Simulation summary

TaTe3 [P21/m]; r2SCAN+rVV10; plasma frequency: 1.66 eV; rms Fermi velocity: 3.96 ×10⁵ m/s; resistivity times mean free path: 72.5 ×10⁻¹⁶ Ω m²; lowest plasma frequency: 0.61 eV; highest plasma frequency: 2.66 eV; resistivity times mean free path along best axis: 28.4 ×10⁻¹⁶ Ω m²
WCo<sub>5</sub>Al<sub>4</sub> [P4/mmm]; r2SCAN; nearest neighbours (Co–Al): 2.45 Å; nearest neighbours (W–Co): 2.61 Å
MnVI<sub>6</sub> [C2/m]; r2SCAN+U+rVV10; states at Fermi level with spin-orbit coupling: 0.69 per eV per atom
YSc<sub>4</sub>As<sub>5</sub> [Immm]; r2SCAN; plasma frequency: 2.38 eV; rms Fermi velocity: 6.77 ×10⁵ m/s; resistivity times mean free path: 59.7 ×10⁻¹⁶ Ω m²; lowest plasma frequency: 2.36 eV; highest plasma frequency: 2.40 eV; resistivity times mean free path along best axis: 58.9 ×10⁻¹⁶ Ω m²
Sc<sub>2</sub>TiInN [P4/mmm]; r2SCAN; interband ε2 (3 eV): 15; interband ε2 (5 eV): 7.1
LiPbP [R-3m]; r2SCAN+rVV10; hole mass (in the ab plane): 0.73 m_e; hole mass (along c): 0.24 m_e
Sr<sub>3</sub>Al<sub>2</sub>As<sub>4</sub> [C2/c]; r2SCAN+rVV10; mean electron mass: 0.71 m_e
KEuHgBi [F-43m]; r2SCAN+rVV10 shifted to the HSE06 gap; refractive index at long wavelengths: 4.16; electronic permittivity: 17.3; refractive index at 589 nm: 6.31; onset of direct absorption at 1 per μm: 1.10 eV; theoretical onset above band gap: 0.15 eV; onset of direct absorption at 10 per μm: 1.12 eV
Zr2Mo4C3As3 [C2/c]; r2SCAN; field gradient Vzz (Zr): -3.83 ×10²¹ V/m²; field gradient's asymmetry (Zr): 0.14; quadrupole coupling size (Zr): 16.3 MHz; highest NQR line (Zr): 4.87 MHz
Fr<sub>3</sub>NbF<sub>8</sub> [I-42m]; r2SCAN; electrons per atom (filled shells, Nb 4d): 2.1; band centre from the valence band top (filled shells, Nb 4d): -3.60 eV; electrons per atom (filled shells, F 2p): 5.6; band centre from the valence band top (filled shells, F 2p): -1.79 eV
Cr3Pt5 [Cmmm]; r2SCAN; states at Fermi level with spin-orbit coupling: 0.85 per eV per atom; cohesive energy with spin-orbit coupling: 4.91 eV/atom
NiCr<sub>2</sub>TiO<sub>6</sub> [R3]; r2SCAN+U shifted to the HSE06 gap; refractive index at long wavelengths: 2.27; electronic permittivity: 5.15; refractive index at 589 nm: 2.35; birefringence at long wavelengths: 0.029; birefringence at 589 nm: 0.029; Abbe number: 20
Pt<sub>2</sub>InBi<sub>2</sub> [P2<sub>1</sub>/m]; r2SCAN; energy of formation: -0.35 eV/atom
Ca<sub>3</sub>Pt<sub>2</sub>In [Immm]; r2SCAN; permittivity at 633 nm (ε1): -2.1; permittivity at 633 nm (ε2): 9.8
Ra3TiO5 [I4/mcm]; r2SCAN; hole mass (in the ab plane): 0.81 m_e
AgTa(PO<sub>4</sub>)<sub>2</sub> [C2/m]; r2SCAN; electrons per atom (filled shells, Ag 4d): 9.8; band centre from the valence band top (filled shells, Ag 4d): -1.15 eV; electrons per atom (filled shells, Ta 5d): 2.3; band centre from the valence band top (filled shells, Ta 5d): -6.13 eV; electrons per atom (filled shells, P 3p): 1.0; band centre from the valence band top (filled shells, P 3p): -6.42 eV
La4In2S [C2/m]; r2SCAN; states at the Fermi level: 0.80 per eV per atom
AgNi2CoF8 [Cmmm]; r2SCAN+U; elastic constant (C11): 205 GPa; elastic constant (C12): 29.1 GPa; elastic constant (C13): 73.8 GPa; elastic constant (C22): 214 GPa; elastic constant (C23): 104 GPa; elastic constant (C33): 184 GPa
LaSn<sub>2</sub>Ge [P4/mmm]; r2SCAN; unscreened plasma energy of free electrons: 6.94 eV; least unscreened plasma energy over polarisations: 6.73 eV; lowest plasmon: 14.00 eV; plasmonic quality −ε1/ε2 at 633 nm: 0.70; sunlight absorbed by an opaque piece: 25 %; daylight through a 10 nm film: 19 %
CaPmReN<sub>4</sub> [P2<sub>1</sub>/m]; r2SCAN; volume: 18.6 Å³/atom
Ba2Ni5Ga4 [Fmmm]; r2SCAN; electrons per atom (filled shells, Ba 5p): 5.9; band centre from the Fermi level (filled shells, Ba 5p): -13.39 eV; electrons per atom (filled shells, Ni 3d): 8.9; band centre from the Fermi level (filled shells, Ni 3d): -1.77 eV; electrons per atom (filled shells, Ga 4s): 1.4; band centre from the Fermi level (filled shells, Ga 4s): -6.55 eV
Ba<sub>2</sub>AlMoO<sub>6</sub> [I4/mmm]; r2SCAN+U; electron density of states mass: 2.6 m_e; effective density of conduction states at 300 K: 1e+20 per cm³; distance to the next conduction band of its spin: 0.18 eV; hole mass: 2.8 m_e; hole density of states mass: 2.7 m_e; effective density of valence states at 300 K: 1.1e+20 per cm³
La<sub>2</sub>Ga<sub>3</sub> [Cmcm]; r2SCAN; absorption of a small sphere in water (400 to 700 nm): 16 μm²/μm³; absorption of a small sphere in water (700 to 1350 nm): 5.6 μm²/μm³
LiNiPO4 [Pnma]; HSE06; theoretical band gap: 5.52 eV; vs experiment: optical gap 5.1 eV (powder, main absorption edge in diffuse reflectance)